First-principles data

Compound  Space group  System  Theory  Remark  Result  lab value
alpha-cristobalite SiO2  -  -  PBE  -  lowest optical-branch frequency at the BZ center (negative for an imaginary mode) 38.76 cm-1; average electronic part of the relative permittivity 2.220  electronic permittivity = 2.202 (along c)
AlN  Fm-3m  +1.6% biaxial strain in the (111) plane, other dimensions held  r²SCAN  -  lowest optical-branch frequency at the BZ center (negative for an imaginary mode) 431.5 cm-1  -
ScSbO4  Cmmm  shear strain of +5.4% between the [001] and [010] directions  PBE  -  lowest optical-branch frequency at the BZ center (negative for an imaginary mode) 117.5 cm-1; average electronic part of the relative permittivity 4.588  -
Ti2PdPtSi4  Pm  -  MACE-MPA-0 (machine-learned potential)  doubtful: it relaxed to a cell whose proportions differ from the given one's by over 8%  lowest optical-branch frequency at the BZ center (negative for an imaginary mode) 75.34 cm-1  -
MgInSe2I  P2/m  -  PBEsol  -  lowest optical-branch frequency at the BZ center (negative for an imaginary mode) 31.50 cm-1  -
SnSSe  P2/m  uniaxial [001] strain of +3%  PBE+D3(BJ)  -  lowest optical-branch frequency at the BZ center (negative for an imaginary mode) 63.54 cm-1  -
ZrTa2W3C6  Cm  -  PET-OMat-S (machine-learned potential)  -  lowest optical-branch frequency at the BZ center (negative for an imaginary mode) 57.81 cm-1  -
MgY4ScIr2  R-3m  -  PET-OMat-S (machine-learned potential)  -  lowest optical-branch frequency at the BZ center (negative for an imaginary mode) -42.66 cm-1  -
ordered Sn0.5Si0.5O2  P321  -  rigid-ion Morse (force field)  -  lowest optical-branch frequency at the BZ center (negative for an imaginary mode) -49.28 cm-1  -
YGa3  Pm-3m  lattice parameters set to ScGa3 values  LDA  -  lowest optical-branch frequency at the BZ center (negative for an imaginary mode) 130.5 cm-1  -
PtZnSn8  C222  -  PET-OMat-S (machine-learned potential)  -  lowest optical-branch frequency at the BZ center (negative for an imaginary mode) 39.96 cm-1  -
SiC7  P-43m  +0.8% biaxial strain in the (001) plane  PET-OMat-S (machine-learned potential)  -  lowest optical-branch frequency at the BZ center (negative for an imaginary mode) 519.5 cm-1  -